Crystal & Space group & System & experimental value & Theory & Remark & Theoretical E_gap [eV] \\
\hline
Pt-Ni compound PtNi2 & I4/mmm, tetragonal & (1 0 0)-oriented surface, 5.3 Å thick & - & DFT (LDA) & - & 0.00 \\
Ge1 O4 Zr1 & P2_1/c, monoclinic & - & - & DFT-PBE & - & 2.75 \\
tetragonal Bi2Pd & - & sheet, 1L & bulk Bi2Pd (β, I4/mmm): band gap 0 eV (a metal, no gap) & DFT (LDA) & - & 0.00 \\
Sb & - & (10-11) film, ca. 11 Å thick & - & PBE+D3(BJ) & doubtful: a label or description may not fit the structure that was computed & 0.00 \\
hexagonal NiSe(10-10) surface & - & 12.5 Å thick & - & PW91 & - & 0.00 \\
wurtzite ZnO & P63mc & (10-10) surface, 5.7 Å film & bulk ZnO (wurtzite, P63mc): band gap 3.37 eV (bulk) & PBE0@PBE & - & 3.71 \\
SrZn2N2 & P-3m1 & (11-20) surface, 3.6 Å film & bulk SrZn2N2 (P-3m1): band gap 1.6 eV (powder) & DFT-r2SCAN & - & 0.67 \\
ordered Zn2ZrSi0.5Ge0.5N4 & P1, triclinic & - & - & DFT (LDA) & - & 2.31 \\
Al2O3 & R-3 & - & Al2O3 (α (sapphire), R-3c): band gap 8.8 eV & DFT-PBE & - & 5.65 \\
Mo1 S1 Te1 & R3m, rhombohedral & sheet, 1L & - & HSE06@PBE & - & 1.63 \\
cadmium zinc selenide CdZn2Se3 & P3m1, trigonal & (11-20)-oriented surface, 8.1 Å thick & - & HSE06@PBE & - & 2.71 \\
Ti-V-Fe compound TiVFe2 & P4/mmm, tetragonal & - & - & DFT-PBEsol & - & 0.00 \\
Ag-Al compound AgAl & R-3m, rhombohedral & (11-20)-oriented surface, 5.8 Å thick & - & PBE+D3(BJ) & - & 0.00 \\
Sb2 Te3 & R-3m, rhombohedral & sheet, 1L & bulk Sb2 Te3 (layered quintuple-layer structure, R-3m): band gap 0.2 eV (scanning tunneling spectroscopy) & DFT (LDA) & - & 0.70 \\
scheelite-type CaMoO4 & I41/a & (001) surface, 11.6 Å film & bulk CaMoO4 (I41/a): band gap 4.76 eV (single crystal, optical absorption edge) & HSE06@PBE & - & 5.15 \\
GeSiN2O & Cm & (010) surface, 7.5 Å film & - & PBE+D3 & - & 1.53 \\
wurtzite BeO(10-10) surface & - & 9.3 Å thick & bulk BeO (wurtzite, P63mc): band gap 10.5 eV (approximate value) & HSE06@PBE & - & 7.31 \\
GeSiO4 & Cmmm & - & - & PBE0@PBE & - & 5.80 \\
fluorite-type ScH2(1 1 0) surface & Fm-3m, cubic & 6.7 Å thick & - & DFT-PBEsol & - & 0.00 \\
In2SeS & P3m1 & - & - & DFT-HSE06 & - & 1.33 \\
Ti3Al & P63/mmc & - & band gap 0 eV (metallic, no gap) & DFT (LDA) & - & 0.00 \\
B2 N1 P1 & - & sheet & - & DFT-HSE06 & - & 2.78 \\
CdCl2 & R-3m & sheet, 1 layer & bulk CdCl2 (R-3m): band gap 6.4 eV (single crystal, near-normal-incidence reflectance) & PBEsol+D3(BJ) & - & 3.89 \\
gallium aluminum oxide GaAlO3 & Cm, monoclinic & - & GaAlO3 (alloy, R-3c): band gap 6.45 eV (film, XPS energy-loss onset) & DFT-PBE & - & 3.23 \\